Q: What does HSE06 give for NaCl-type barium oxide?
A: The compression modulus is 76 GPa.
Experimentally, it has a bulk modulus of 75.4 GPa (rock salt, 298 K, adiabatic, Hill average of single-crystal constants, ultrasonic pulse).

Q: What does rev-vdW-DF2 give for Ti5Sr2Ba3O15 [C2/m, #12]?
A: The formation energy per atom is -3.35 eV atom⁻¹.

Task: estimate the G0W0 and the Wannier-Mott model, for the lowest exciton, which may be dark or indirect result for Tl2S [R3] (on the r2SCAN+rVV10 structure) (remark: estimated for the indirect exciton, with the direct one at 1.66 eV, and with the binding by the Wannier–Mott model).
Answer: calculated optical band gap energy 1.54 eV
Experimentally, it has a band gap of 1.12 eV (anti-CdI2-type superstructure, optical absorption).

Q: What does optB88-vdW give for hcp Zn [P63/mmc]?
A: The orientation-averaged shear modulus G is 34.0 GPa, the polycrystalline elastic modulus E is 85.7 GPa, the Poisson's ratio of a randomly oriented polycrystal is 0.259, the elastic stiffness constant C11 is 175 GPa, the elastic stiffness constant C12 is 50.7 GPa and the elastic stiffness constant C13 is 35.7 GPa.
In the lab, it shows a shear modulus of 36 GPa (hcp, polycrystal), a Young's modulus of 105 GPa (hcp), a Poisson's ratio of 0.249 (hcp, polycrystal, 293 K), a C11 of 161 GPa (hexagonal, single crystal, 298 K, adiabatic), a C12 of 34.2 GPa (single crystal, 298 K, adiabatic) and a C13 of 51.7 GPa (single crystal).

Task: estimate the B3LYP result for YCd4O10B3 [Cm, #8].
Answer: formation energy per atom -2.24 eV atom⁻¹

Q: What does HSE06 give for antiferroelectric potassium cyanide?
A: The unit-cell edge length a is 4.241 Å, the lattice parameter b is 6.179 Å and the lattice constant c is 5.299 Å.
Measurements on it find a = 4.187 Å (45 K, time-of-flight neutron powder diffraction, on the paper's own axes).

Task: estimate the vdW-DF-cx result for TeI4 [I41/amd].
Answer: formation energy per atom -0.09 eV atom⁻¹
Experiment gives TeI4 (phase not stated) a formation enthalpy of -41.1 kJ/mol, or -0.0852 eV/atom (average from literature data).

Task: estimate the B3LYP result for barium manganese fluoride [Cmc21, #36] (remark: in its own antiferromagnetic order).
Answer: total magnetic moment per atom 0.00 μB/atom

Q: What does BLYP give for InCsCl3 [I4/m, #87]?
A: The unit-cell edge length a is 8.018 Å and the lattice constant c is 11.576 Å.

Task: estimate the vdW-DF2 result for face-centered cubic palladium.
Answer: longitudinal elastic wave velocity 3.93 km s⁻¹, shear-wave speed 1.73 km s⁻¹ and Debye temp. 224 K
Experiment gives it a longitudinal speed of sound of 4540 m/s, or 4.54 km/s (fcc, 293 K), a transverse speed of sound of 1900 m/s (fcc) and a Debye temperature of 275 K.

Task: estimate the BLYP result for α-zinc phosphide [P42/nmc, #137].
Answer: formation energy per atom -0.26 eV atom⁻¹
In experiments on it, the formation enthalpy is -159.1 kJ/mol (298 K).

Task: estimate the optB88-vdW result for EuKPSe4 [P21/m, #11].
Answer: spin magnetic moment of Eu 6.75 μB

Task: estimate the r²SCAN result for antifluorite rubidium oxide.
Answer: cell volume per atom 26.0 Å³ per atom
Measurements on it find a volume of 25.52 Å³/atom (diffraction).

Task: estimate the revPBE result for ytterbium phosphide [Fm-3m, #225].
Answer: orientation-averaged shear modulus G 36.9 GPa, polycrystalline elastic modulus E 92.3 GPa, Poisson's ratio of a randomly oriented polycrystal 0.252, elastic stiffness constant C11 151 GPa, elastic stiffness constant C12 17.3 GPa and elastic stiffness constant C13 17.3 GPa
As measured, YbP (Fm-3m) has a C11 of 270.3 GPa (NaCl structure, single crystal, Brillouin scattering) and a C12 of 150.4 GPa (NaCl structure, single crystal, Brillouin scattering).

Task: estimate the HSE06+D3 result for rocksalt sodium fluoride [Fm-3m, #225].
Answer: transverse optical phonon frequency at the Γ point 274 cm⁻¹
Measurements on NaF (Fm-3m) find a zone-centre TO phonon of 246 cm⁻¹ (far-infrared spectroscopy).

Q: What does r²SCAN give for alpha-potassium nitrate?
A: The formation energy per atom is -1.06 eV atom⁻¹.
Experimentally, it has a formation enthalpy of -492.5 kJ/mol (298 K).

Task: estimate the AM05 result for C14 Fe2Ta.
Answer: spin magnetic moment of Ta 0.07 μB and spin magnetic moment of Fe 0.67 μB

Task: estimate the HSE06+D3 result for Bi2Sr2O5 [Pnma, #62].
Answer: calculated smallest direct band-gap energy E_g,dir 3.28 eV

Task: estimate the GGA-PBE result for half-Heusler NiYSb.
Answer: formation energy per atom -0.91 eV atom⁻¹

Q: What does HISS give for rocksalt magnesium oxide (single point on the r2SCAN geometry)?
A: The calculated smallest direct band-gap energy E_g,dir is 7.80 eV.
As measured, MgO (Fm-3m) has a band gap of 7.5 eV (cubic).

Q: What does r2SCAN+D4 give for L21 VRu2Ge?
A: The total magnetic moment per atom is 0.25 μB/atom.

Task: estimate the mBJ result for Bi2SrO6 [P-31m, #162] (single point on the r2SCAN geometry).
Answer: calculated band-gap energy 2.71 eV
As measured, it has an optical gap of 1.93 eV (diffuse reflectance).

Task: estimate the PBE0 result for strontium pyroniobate [Cmc21, #36].
Answer: formation energy per atom -3.06 eV atom⁻¹

Task: estimate the PBE+D3 result for zircon-type yttrium chromate(V) (remark: D3 may have made this false).
Answer: cell volume per atom 13.5 Å³ per atom
Experimentally, it has a volume of 13.17 Å³/atom (diffraction).